[GFN1-xTB (tight binding)] NbS2 (R-3m, #166), pressure: 0.5 GPa: lowest ω_opt(Γ) (< 0 if imaginary) = 160.9 cm^-1
[r2SCAN] YScSi (I4/mmm, #139): lowest ω_opt(Γ) (< 0 if imaginary) = 119.2 cm^-1
[r2SCAN] Hf2Ti2N4SO (Amm2, #38) (remark: doubtful): electron band mass = 0.36 m₀
[HSE06] hcp Au (P63/mmc, #194), -0.5% [11-20] uniaxial strain (remark: doubtful: the k-mesh, or the interpolation on it, may be too coarse; without LO-TO splitting): maximum zone-center phonon frequency (no LO-TO splitting) = 143 cm^-1
[PBEsol] Nb3PtN (Pmmm, #47): D(E) averaged from about 0.2 eV below to about 0.2 eV above E_F = 0.763 states/eV per atom, G_VRH = 80.49 GPa, Hill-averaged Young's modulus = 215.4 GPa, Poisson's ratio (Hill) = 0.338, polycrystalline longitudinal sound velocity = 5.425 km/s, aggregate shear-wave velocity V_S = 2.684 km/s
[optB88-vdW] Li2LaAlO4 (I-42m, #121): lowest ω_opt(Γ) (< 0 if imaginary) = 181.8 cm^-1
[r2SCAN] Ga4C2SSe (I-4, #82): elastic constant C13 = 81.53 GPa, elastic constant C33 = 165.7 GPa, elastic constant C44 = 91.46 GPa, polycrystalline longitudinal sound velocity = 6.180 km/s, aggregate shear-wave velocity V_S = 3.594 km/s, Debye characteristic temperature from elastic data = 467.1 K
[PET-OMat-S (machine-learned potential)] ZrAlSb2 (Amm2, #38) (remark: without LO-TO splitting): maximum zone-center phonon frequency (no LO-TO splitting) = 285 cm^-1
[WC] moncheite (PtTe2): D(E) averaged from about 0.2 eV below to about 0.2 eV above E_F = 0.420 states/eV per atom, mean magnitude of the group velocity on the Fermi surface = 5.131 10⁵ m/s
[MEAM (force field)] Fe5Ni (P4/mmm, #123) (remark: not the ground state; doubtful: it relaxed to a cell whose proportions differ from the given one's by over 8%; without LO-TO splitting): maximum zone-center phonon frequency (no LO-TO splitting) = 254 cm^-1
[M06] gamma-Si3N4: calculated minimum direct band gap = 5.779 eV; vs experimental value: band gap 4.8 eV (cubic spinel, powder, soft X-ray absorption and emission spectroscopy)
[r2SCAN] BaRaCaWO6 (F-43m): lowest ω_opt(Γ) (< 0 if imaginary) = 19.22 cm^-1, mean electronic dielectric constant ε_∞ = 4.181, isotropically averaged refractive index n(λ → ∞) = 2.045, signed birefringence (n_ε − n_ω) = 0.000